Computed values

## InGa3O6 (space group Cm), +2.4% uniaxial strain along [001]
GLLB-SC results
calculated band gap: 3.63 eV
expt.: (In0.25Ga0.75)2O3 (alloy): band gap 4.55 eV (PLD film)

## W2Mn3Si (space group P63/mmc), spins alternating (0001) planes
AM05 results
calculated band gap: 0.00 eV

## cubic LiMgAs (lithium magnesium arsenide) (space group F-43m), +1.5% axial strain along [001] at fixed cross-section
HSE06@PBE results
calculated band gap: 1.98 eV

## rhombohedral ordered Na0.5Li0.5TaO3 (space group R3), under uniaxial strain of +0.75% in the [0001] direction
DFT (LDA) results
calculated band gap: 3.15 eV

## tetragonal Mo2Ti2CN (space group I-4m2), P = 6 GPa
RPBE results
calculated band gap: 0.00 eV

## Cd4SSe2Te (space group Pmm2), +1% uniaxial strain along [010]
revPBE results
calculated band gap: 0.63 eV

## SrPbSiGeO6 (space group Pmmm), +3% biaxial strain in the (001) plane, other dimensions held
PBE+D3(BJ) results
calculated band gap: 0.00 eV

## rhombohedral ordered Mg0.25Cd0.5Zn0.25S (space group R3m)
hybrid DFT (HSE06) results
calculated band gap: 2.68 eV

## cubic Co3NiFe4 intermetallic (space group Im-3m), under uniaxial strain of -1.5% in the [001] direction
DFT (PBE) results
calculated band gap: 0.00 eV

## cubic ReNiBi intermetallic (space group F-43m)
rSCAN results
calculated band gap: 0.00 eV

## hexagonal Gd2O3 (space group P-3m1), -3% uniaxial strain along [1-100]
HSE06+D3(BJ) results
calculated band gap: 5.51 eV
expt.: unstrained Gd2O3 (Ia-3): band gap 5.3 eV (approximate)

## monoclinic Pt2NiCd intermetallic (space group C2/m), (010) in-plane biaxial strain of -0.5%
LDA (VWN) results
calculated band gap: 0.00 eV

## ordered Zr0.75Ti0.25S2, two-dimensional structure, lattice parameters set to HfZr3S8 values
hybrid DFT (HSE06) results
calculated band gap: 1.72 eV

## tetragonal Ba2HfPbO6 (barium hafnium lead oxide) (space group P4/mmm)
HSEsol results
calculated band gap: 1.19 eV

## rock-salt GaN
DFT (PBE) results
calculated band gap: 0.25 eV
expt.: GaN (P63mc): band gap 3.44 eV (direct)

## monoclinic ordered Ge1.5Si1.5N4 (space group Pm), -2.25% axial strain along [010] at fixed cross-section
WC results
calculated band gap: 3.49 eV

## LaAgO2 (space group R-3m), +2% uniaxial strain along [0001]
DFT (LDA) results
calculated band gap: 2.87 eV

## rhombohedral Hf2Zr2WC5 (hafnium zirconium tungsten carbide) (space group R-3m), (0001)-plane biaxial strain: +1%, cell clamped out of plane
DFT (PBE) results
calculated band gap: 0.00 eV

## luzonite-type In0.75Ga0.25As (space group P-43m)
hybrid DFT (HSE06) results
calculated band gap: 0.80 eV
expt.: In0.75Ga0.25As (alloy, F-43m): band gap 0.57 eV (12 K, band-to-band photoluminescence peak)

## tetragonal TaPdGe (tantalum palladium germanide) (space group P4/nmm)
DFT (PBE) results
calculated band gap: 0.00 eV

## monoclinic ordered SnS0.25Se0.75 (space group Pm), P = 2 GPa
HSE06@PBE results
calculated band gap: 0.84 eV
expt.: SnS0.25Se0.75 (alloy, Pnma) at ambient pressure: band gap 0.94 eV (300 K)

## tetragonal ordered SnHf0.5Ti0.5O3 (space group P4/mmm)
hybrid DFT (HSE06) results
calculated band gap: 2.18 eV

## InGa3P3As (space group P3m1)
AM05 results
calculated band gap: 0.75 eV

## hexagonal ordered W0.5Mo0.5S2 (space group P-6m2)
DFT (PBE) results
calculated band gap: 0.80 eV
expt.: W0.5Mo0.5S2 (alloy, P63/mmc): band gap 1.4 eV (photoluminescence at ambient conditions)